## AlB2-type HfB2 (P6/mmm)
r2SCAN results
bulk modulus: 257 GPa
observed: bulk modulus = 282 GPa (powder, radial X-ray diffraction under pressure)

## LuCo3B2 (P6/mmm)
PET-OMAD-S (machine-learned potential) results
bulk modulus: 218 GPa

## tetragonal C3V2Zr (I4/mmm, no. 139)
r2SCAN results
bulk modulus: 258 GPa

## Cs2AgAsBr6 (Fm-3m)
r2SCAN results
bulk modulus: 27 GPa

## tetragonal CMo2NZr2 (I-4m2, no. 119)
r2SCAN results
bulk modulus: 176 GPa

## tetragonal AgAl3IrNi (P4mm, no. 99)
PET-OMat-S (machine-learned potential) results
bulk modulus: 143 GPa

## NiWMoAl (F-43m)
PBEsol results
bulk modulus: 223 GPa

## tetragonal STe2Zn3 (I-4m2, no. 119)
PBEsol+D3 results
bulk modulus: 73 GPa

## L12 Al3Lu
PBEsol results
bulk modulus: 86 GPa

## hexagonal HfN4Nb2Ta (P-6m2, no. 187)
PET-MAD-S 1.6 (machine-learned potential) results
bulk modulus: 248 GPa

## rhombohedral Ba2ClCuO2 (R-3m, no. 166)
PBEsol results
bulk modulus: 48 GPa

## tetragonal Al2CoRu (P4/mmm, no. 123)
PBEsol results
bulk modulus: 204 GPa

## diamond cubic Si (Fd-3m)
PBE results
bulk modulus: 89 GPa
observed: bulk modulus = 99 GPa (experimental reference value)

## NaCl-type CaS, -1.5% equibiaxial strain in (001)
PBEsol results
bulk modulus: 68 GPa
observed: CaS (Fm-3m): bulk modulus = 64 GPa (high-pressure equation of state)

## A15 V3Pt (Pm-3n)
PET-OMAD-S (machine-learned potential) results
bulk modulus: 221 GPa

## In4AsN3 (P-43m)
PET-OMAD-S (machine-learned potential) results
bulk modulus: 101 GPa

## cubic Ir3Ru (Pm-3m, no. 221)
PBEsol results
bulk modulus: 381 GPa
observed: Ir0.75Ru0.25 (alloy, Fm-3m): bulk modulus = 332 GPa (X-ray diffraction in a diamond anvil cell)

## MgZn2SSe2 (I-4m2)
PBEsol results
bulk modulus: 63 GPa

## rhombohedral CdPb3Te4 (R-3m, no. 166)
PBEsol results
bulk modulus: 48 GPa

## trigonal ordered In0.5Al0.5P (P3m1, no. 156), +0.8% equibiaxial strain in (0001)
PBEsol results
bulk modulus: 72 GPa

## cubic B4P3Sb (P-43m, no. 215)
PBEsol results
bulk modulus: 148 GPa

## hexagonal BeSiTa (P6_3/mmc, no. 194)
LDA results
bulk modulus: 200 GPa

## cubic Ru4ScTi3 (Im-3m, no. 229)
PET-OMAD-S (machine-learned potential) results
bulk modulus: 190 GPa

## rhombohedral KS2Y (R-3m, no. 166), +1.5% equibiaxial strain in (0001)
PBEsol results
bulk modulus: 44 GPa